Compound & Symmetry & System & Theory & Remark & Result & lab value \\
\hline
Al₈AgCuAu₆La₄ & I4̄2m & - & GAM & - & electronic DOS in a window of about ±0.4 eV centered on the Fermi energy 0.608 states/eV per atom; ΔE_mix vs. P4̄m2 La₂Au₃AgAl₄ and P4̄m2 La₂Au₃CuAl₄ -2.125 meV/atom & - \\
MgSc2HfO6 & R3 & Nb substituting for Hf, 1 in 4 & PBEsol & doubtful: two programs disagree under PBEsol & maximum local spin moment 0.520 μB & - \\
InRhRuTi & F4̄3m & neutral indium-on-titanium antisite defect (In_{Ti}), calculated in a cell of 32 atoms & PBEsol & - & electronic DOS in a window of about ±0.4 eV centered on the Fermi energy 0.226 states/eV per atom & - \\
HfZrIr4Zn2 & I-4m2 & - & TM & doubtful: it includes the strain energy of another functional's geometry & formation energy -0.60 eV atom⁻¹ & - \\
NiCoY₆Te₂ & Pm & - & r2SCAN & - & density 5.782 g/cm3; mean nearest-neighbor separation 2.869 Å; lattice parameter along the a axis 8.087 Å; lattice constant b 3.935 Å; lattice constant c 8.501 Å; conventional unit-cell parameter β 105.8 degrees & - \\
In₄As₃Sb & Pmm2 & neutral interstitial fluorine (Fᵢ), 32-atom cell, μ_i = μ_i(pure element) & r2SCAN & - & formation energy -2.63 eV & - \\
ZnNiY₂ & Fm3̄m & - & HSE06 & - & electronic DOS in a window of about ±0.4 eV centered on the Fermi energy 0.541 states/eV per atom & - \\
Mo₄W₂TaTi₂(100) slab & C2/m & 12.7 Å slab & GAM & - & work function 4.05 eV & - \\
TaMo3S7Se & P3m1 & - & LDA & - & electronic DOS in a window of about ±0.4 eV centered on the Fermi energy 0.194 states/eV per atom & - \\
BaRu4Sb12 & Im-3 & - & PBEsol & - & electronic DOS in a window of about ±0.4 eV centered on the Fermi energy 0.632 states/eV per atom & - \\
UAu2Al2 & Cmme & (110) surface, 8.5 Å film & PBEsol & not the ground state & electronic DOS in a window of about ±0.2 eV centered on the Fermi energy 1.926 states/eV per atom; near-E_F spin polarization 66.11 % & - \\
PbZr₃O₈ & I4̄2m & neutral zirconium vacancy defect (Vac_{Zr}) (4-fold site), calculated in a cell of 24 atoms & SCAN+rVV10 & - & total magnetic moment per cell 4 μB; maximum local spin moment 0.702 μB & - \\
GaIrV₆ & Pm3̄ & germanium substitutional on gallium (Ge_{Ga}), substituted fraction x = 1/4 & r2SCAN & - & lattice parameter along the a axis 4.750 Å; avg. dopant–NN distance (12 neighbors) 2.653 Å; ΔV_atom/V_atom -0.053 % & - \\
Al₂Fe₃Si₃ & P1̄ & - & B3PW91 & - & computed widest DOS gap near the Fermi level E_F 1.319 eV; computed highest occupied to lowest unoccupied eigenvalue gap 1.319 eV & band gap = 0.18 eV (polycrystal, Arrhenius plot of resistivity) \\
Ge₆Se₅S & Imm2 & - & r2SCAN+rVV10 & - & volume per atom 23.5 Å3/atom & - \\
CuAg₄ & P4/mmm & magnesium substitutional on silver (Mg_{Ag}) (site 5 of 5), dopant: Mg, 12.5% & HSE06 & doubtful: it relaxed to a cell whose proportions differ from the given one's by over 8% & electronic DOS in a window of about ±0.4 eV centered on the Fermi energy 0.249 states/eV per atom & - \\
Hf3Zr3GaBi2 & P-62m & - & HSE06 & - & computed band gap 0.00 eV & - \\
GaPdY₂(110) slab & Fm3̄m & 12.4 Å slab & MACE-MPA-0 (machine-learned potential) & - & γ_surf 0.91 J m-2 & - \\
CuZrF6 & C2/m & (001) surface, 12.4 Å film & PBEsol & - & magnetic moment per atom 0.12 μ_B/atom & - \\
Zn4Te3Se & I4mm & - & rVV10 & - & bulk modulus B 24 GPa & - \\
Rh4CoNi5 & C2/m & (100) surface, 6.4 Å film & r2SCAN & - & magnetic moment per atom 1.14 μ_B/atom & - \\
γ-Ge3N4 & Fd-3m & Re substituting for Ge (6-fold site), 1 in 12 & r2SCAN & doubtful & energy of substitution 1.47 eV & - \\
IrLaGe₂(001) slab & Cmcm & 6.6 Å slab & HSE06 & - & work function 4.00 eV & - \\
Co₄CaAs₂ & P4₂/mnm & - & PBEsol & without LO-TO splitting & highest-frequency Γ mode without LO–TO splitting 319 1/cm & - \\